Calculated properties

crystal, space group, system, theory, calculated band gap [eV], experiment
ordered Hf₀.₅Zr₀.₅SeTe, "P3m1, trigonal", "superlattice, 1/1 stacking", rev-vdW-DF2, 0.00, -
cadmium indium bismuth selenide CdInBiSe, "R3m, rhombohedral", -, HSE, 0.00, -
iridium tin selenide IrSnSe, "P2₁/c, monoclinic", -, AM05, 0.53, -
ordered MgSe₀.₅S₀.₅, "Pmc2₁, orthorhombic", "superlattice, 1/1 stacking", B1WC, 3.96, -
ordered Rb₀.₅K₀.₅CuC₂, "P4̄m2, tetragonal", "superlattice, 1/1 stacking", r²SCAN, 2.03, -
platinum selenide PtSe₂, "Pa3̄, cubic", -, GGA-PBEsol, 0.00, "PtSe2 (1T, P-3m1): band gap 0.62 eV (film, bilayer, scanning tunneling spectroscopy)"
wurtzite GaP, P63mc, -, B3LYP, 2.62, "GaP (P63mc): band gap 2.19 eV (nanostructure, film, 10 K, photoluminescence excitation)"
BaSrMgZnSi2, Pm, 2 + 2 superlattice, HSE, 0.00, -
ordered Ta₀.₅Nb₀.₅MnFe, "Imm2, orthorhombic", "superlattice, 1/1 stacking", DFT-LDA, 0.00, -
Mo2FeCoIr4, Pmmm, 1 + 1 superlattice, optPBE-vdW, 0.00, -
ordered Ta₁.₅Nb₁.₅Zn, "R32, rhombohedral", "superlattice, 1/1 stacking", HSE, 0.00, -
lanthanum yttrium aluminum oxide LaYAl₂O₆, "P4/mmm, tetragonal", "superlattice, 1/1 stacking", GW (G₀W₀@HSE06), 5.14, -
Ta₃Rh intermetallic, "Pm3̄n, cubic", -, WC, 0.00, "band gap 0 eV (A15, a metal, no gap)"
Ta₂Zn₃Pt₃ intermetallic, "Pmm2, orthorhombic", "superlattice, 1/1 stacking", GGA-PBEsol, 0.00, -
La2Y2GePTe2, Cmm2, 2 + 2 superlattice, HSE, 0.00, -
ordered LaCN₂Br₀.₅Cl₀.₅, "P1̄, triclinic", "superlattice, 2/2 stacking", PBE0@PBE, 6.07, -
AgPSe, "Pnma, orthorhombic", -, HSE, 0.00, -
nickel platinum oxide NiPtO₄, "P3̄m1, trigonal", "superlattice, 3/3 stacking", HISS+SOC, 1.78, -
SnGeTe2, -, "sheet, two layers, turned 180°, Sn over Ge", HSE, 0.00, -
YbPdPtPb intermetallic, "P4/mmm, tetragonal", "superlattice, 1/1 stacking", rVV10+SOC, 0.00, -
ScAuCd, P4/mmm, -, GGA-PBEsol, 0.00, -
ordered Ga₂Se₂Te₀.₅S₀.₅, "Imm2, orthorhombic", "superlattice, 1/1 stacking", B3LYP, 2.92, -
VHfSe₂S₂, "P3m1, trigonal", "superlattice, 4/4 stacking", rVV10, 0.00, -
CeAgGe, P63mc, -, MVS, 0.00, -
ZrRb₂I₃Br₃, "R3m, rhombohedral", "superlattice, 1/1 stacking", r²SCAN0, 3.93, -
V₃Cr₃Sn₂ intermetallic, "R32, rhombohedral", "superlattice, 1/1 stacking", r²SCAN+rVV10, 0.00, -
SnPb₃Se₂Te₂, "Cm, monoclinic", -, r²SCAN+rVV10, 0.70, -
MoNi₃ intermetallic, "P6₃/mmc, hexagonal", -, r²SCAN+rVV10, 0.00, -
CaC2-type BaO₂, -, -, B1WC, 3.56, -
Fe₃CoPt₂ intermetallic, "P2/m, monoclinic", -, r²SCAN, 0.00, -
Cu₂HgSbS₄, "I4̄2m, tetragonal", -, GGA-PBEsol, 0.00, -
BiMg₂Ba₂SbH₂, "P4mm, tetragonal", "superlattice, 1/1 stacking", HSE, 1.25, -